Calculated properties

Within PBE, the tetragonal cesium superoxide (001) surface (film 10.7 angstroms in thickness) is found to have a work function Φ of 3.83 eV.

the FeCoB2 (100) surface (No. 31) (film 4.5 angstroms in thickness) was studied in PBE, where its work function Φ equals 5.05 eV.

Within PBEsol, a (0001) slab of Pt2Ni (slab thickness ca. 13 Å, Miller indices {111} referred to the underlying cubic lattice) is found to have a work function Φ of 5.53 eV.

the Hf3Zr2N5 (010) surface (No. 71) (film 4.5 angstroms in thickness) was studied in PBEsol, where its work function Φ equals 2.79 eV.

Within r2SCAN, the (11-20) surface of BaSi2 (P6/mmm) (12.3 Å film) is found to have a work function Φ of 3.02 eV.

A (10-10) film of CuNiTe2 (about 7 Å thick, with S for the outermost Te) was studied in PW91, where its work function Φ equals 5.34 eV.

A (111) slab of YIn3 (thickness of about 11 Å, with substitution of the outermost In by Pb) was studied in HSEsol (remark: doubtful: this k-mesh is coarse for a metal), where its work function Φ equals 3.69 eV.

Within PBE, a chlorine substitutional on sulfur (next to 2 Hf and 1 Sn) in a sheet of HfSnS4 (4.17% Cl substitution) is found to have a work function Φ of 5.89 eV.

A (010)-oriented surface of TiSi (titanium monosilicide) (No. 65) (film 4.2 angstroms in thickness) was studied in r2SCAN, where its work function Φ equals 3.58 eV.

the Ir2Cu (101) surface (No. 140) (film 3.5 angstroms in thickness) was studied in PW91, where its work function Φ equals 4.66 eV.

Within PBE, the hexagonal close-packed thallium (0001) surface (film 11.1 angstroms in thickness) is found to have a work function Φ of 3.43 eV. In the lab, Tl (P63/mmc) shows a work function of 3.84 eV (compiled value for the polycrystalline element).

Within r2SCAN, the GaAlSb2 (010) surface (No. 8) (film 11.2 angstroms in thickness) is found to have a work function Φ of 4.39 eV.